Computed values

Within AM05, C3Nb4Ta2 (C2/m) (remark: doubtful: it includes the strain energy of another functional's geometry) is found to have a formation energy of -0.60 eV atom⁻¹.

MoSSe (Cm) was studied in PET-MAD-S 1.6+D3(BJ) (machine-learned potential), where its volume equals 19.3 Å³/atom.

Ag3In (Cmmm) (at a (110) biaxial strain of +0.5%) was studied in r²SCAN, where its electronic DOS in a window of about ±0.4 eV centered on the Fermi energy equals 0.280 states/eV per atom.

Within HSE06, a sheet of S2W is found to have an IP of 6.15 eV.

Within PBEsol, ordered Mg0.5Zn1.5Sn0.5Si0.5O4 (R3m) is found to have a bulk modulus K of 170 GPa.

an α-HgNa(001) slab (t_film = 10.7 Å) was studied in PBE, where its electronic DOS in a window of about ±0.2 eV centered on the Fermi energy equals 0.368 states/eV per atom.

A neutral N vacancy (next to 6 Ti) in Ti2VCN2 (P3m1) (24-atom cell, from the pure elements) was studied in PBEsol, where its formation energy E_f equals 2.84 eV.

a C4Hf3Nb(11-20) slab (R-3m) (t_film = 6.5 Å) was studied in PBE, where its surface energy per unit area equals 3.35 J m⁻².

an AlAsTi(010) slab (Fdd2) (t_film = 11.1 Å) was studied in r²SCAN+rVV10, where its work function equals 3.89 eV.

Within HSE06@PBE, a rhombohedral LiNbO3(11-20) slab (R3c) (t_film = 7.7 Å) is found to have a calculated minimum vertical band gap of 4.825 eV. When bulk LiNbO3 (R3c) is measured, the smallest direct gap is 4.3 eV (single crystal, 298 K, direct transition).

Within optB86b-vdW, a sheet of ordered GeS0.5Se0.5 (Pmc21) (2-layer-thick film) is found to have a calculated energy band gap of 1.29 eV. Measurements on bulk GeS0.5Se0.5 (alloy, Pnma) find a band gap of 1.38 eV (polarised absorption and photoreflectance).

Within PBE, the (010) surface of Nb6AsP5 (Imm2) (5.0 Å film) is found to have a work function of 4.71 eV.

A neutral Pb-on-S antisite (Pb_{S}) in rock-salt PbS (periodic cell with 54 atoms) was studied in PBEsol (remark: doubtful: the moment doesn't fit the electron count, so bands are partly filled on this k-mesh), where its net spin magnetization integrated over the cell equals 1 μB and its largest local magnetic moment (spin contribution) equals 0.179 μB.

A sheet of ReSSe3V was studied in MS2 (remark: doubtful: it includes the strain energy of another functional's geometry), where its formation energy equals -0.64 eV atom⁻¹.

The (010) surface of WRuO4 (Cmmm) (10.3 Å film) was studied in vdW-DF-C09, where its work function equals 5.30 eV.

Within MACE-MPA-0 (machine-learned potential), GaNi3Zn2 (P4/mmm) is found to have a Hill-averaged shear modulus GH of 43.09 GPa, a Hill-averaged Young's modulus of 117.7 GPa, an elastic stiffness c11 of 197.2 GPa, an elastic stiffness c12 of 98.55 GPa, an elastic stiffness c13 of 141.5 GPa and an elastic stiffness c33 of 151.1 GPa.

The (010) surface of Ge2Sb2Te5 (Cm) (9.0 Å film) was studied in PBEsol, where its surface energy per unit area equals 0.27 J m⁻².

Cu4Pb2Zr3 (P-62m) was studied in PBE, where its electronic DOS in a window of about ±0.4 eV centered on the Fermi energy equals 0.429 states/eV per atom.

Within PBE+D3(BJ), a sheet of OS2Sb2 (P4/nmm) (1 monolayer) is found to have an avg. NN distance rNN of 2.419 angstrom, a thickness t measured between outermost atomic centres of 10.45 angstrom and an a of 3.826 angstrom.

Within PBEsol, a phenacite-type Ge3N4(0001) slab (t_film = 4.6 Å) is found to have an IP of 6.14 eV.

Within PBEsol, Ba2GaVO6 (Fm-3m) is found to have an effective mass of electrons of 1.57 m0.

Within BLYP+D3, a neutral vacancy on the In sublattice (V_{In}) (site 5 of 6) in As5In6Sb (Pm) (periodic cell with 24 atoms) is found to have a calculated energy gap between occupied and unoccupied states of 0.000 eV.

A neutral vacancy on the Si sublattice (V_{Si}) (site 3 of 3) in a sheet of HSi3 (H-rich limit, 32-atom supercell) was studied in vdW-DF2 (remark: doubtful: it includes the strain energy of another functional's geometry), where its formation energy E_f equals 3.15 eV.

Ta substituting for Th in ThGa2 (P6/mmm) (1 in 8) was studied in MACE-MPA-0 (machine-learned potential), where its energy of substitution equals 3.29 eV.

The (110) surface of L10 NiPt (P4/mmm) (5.7 Å film) was studied in LDA (remark: doubtful: it includes the strain energy of another functional's geometry), where its surface energy per unit area equals 2.67 J m⁻².

Within PBE, SnGeSi2O8 (P1) is found to have a ρ_calc of 2.944 g/cm³, an avg. NN distance rNN of 1.679 angstrom, an a of 5.353 angstrom, a cell parameter along the b axis of 5.574 angstrom, a unit-cell parameter c of 7.327 angstrom and an average distance between Ge and its 4 nearest neighbours of 1.757 angstrom.

Within r²SCAN, a N3Nb2Ta(10-10) slab (R32) (t_film = 8.9 Å) is found to have a surface energy per unit area of 3.29 J m⁻².

ordered Al0.5In0.5Sb (P-4m2) was studied in r²SCAN, where its calculated energy band gap equals 0.93 eV.

a SiWZr(010) slab (Ima2) (t_film = 12.5 Å) was studied in WC, where its work function equals 3.47 eV.

SrSn3 (Pm-3m) was studied in WC, where its formation energy equals -0.51 eV atom⁻¹.

Within PET-OMat-S (machine-learned potential), a sheet of ordered Sn0.5Ge0.5Se (Pmc21) (1 monolayer) (remark: doubtful: it includes the strain energy of another functional's geometry) is found to have a formation energy of -0.30 eV atom⁻¹.

Within r²SCAN, B substituting for Si (site 1 of 2) in GeSi3O8 (Cmmm) (1 in 6) is found to have an a of 6.029 angstrom, a cell parameter along the b axis of 6.004 angstrom, a unit-cell parameter c of 5.469 angstrom, an average distance from the impurity site to the 6 nearest atoms of 1.892 angstrom and a per-atom volume change ΔV/V0 of 0.977 %.